Crystal & Symmetry & Method & Volume [Å³/atom] & measured \\
\hline
triclinic GeWTe$_3$ & P-1 & r2SCAN+rVV10 & 28 & - \\
Fe3C & R-3c & r2SCAN meta-GGA & 10 & Fe3C (Pnma): volume = 9.66 Å³/atom (4 K, diffraction) \\
monoclinic Sc$_2$PdGe & P2$_1$/m & r2SCAN meta-GGA & 19 & - \\
orthorhombic CrAuAl$_2$ & Pmmn & r2SCAN meta-GGA & 17 & - \\
rhombohedral BiAlO3 & R3c & r2SCAN+rVV10 & 11 & - \\
ZnBe2Te3 & P31 & r2SCAN+rVV10 & 24 & - \\
hexagonal BiScTe$_3$ & P6$_3$mc & r2SCAN+rVV10 & 33 & - \\
triclinic CuTi$_2$MoO$_6$ & P-1 & r2SCAN+U & 12 & - \\
cubic Cs$_3$BiTe$_3$ & P2$_1$3 & r2SCAN+rVV10 & 49 & - \\
tetragonal GeTcO$_4$ & I4$_1$md & r2SCAN meta-GGA & 10 & - \\
orthorhombic NbFeNiAs & Cmcm & r2SCAN+rVV10 & 14 & - \\
orthorhombic Y$_2$HfSi & Pnma & r2SCAN meta-GGA & 26 & - \\
AlTi3N5 & Pm & r2SCAN meta-GGA & 11 & - \\
triclinic In$_9$C$_{20}$F$_{18}$ & P1 & r2SCAN+rVV10 & 14 & - \\
monoclinic AgSi$_3$As$_5$ & P2$_1$/m & r2SCAN+rVV10 & 22 & - \\
hexagonal LiCrS$_2$ & P6$_3$mc & r2SCAN meta-GGA & 16 & LiCrS2 (P-3m1): volume = 15.57 Å³/atom (diffraction) \\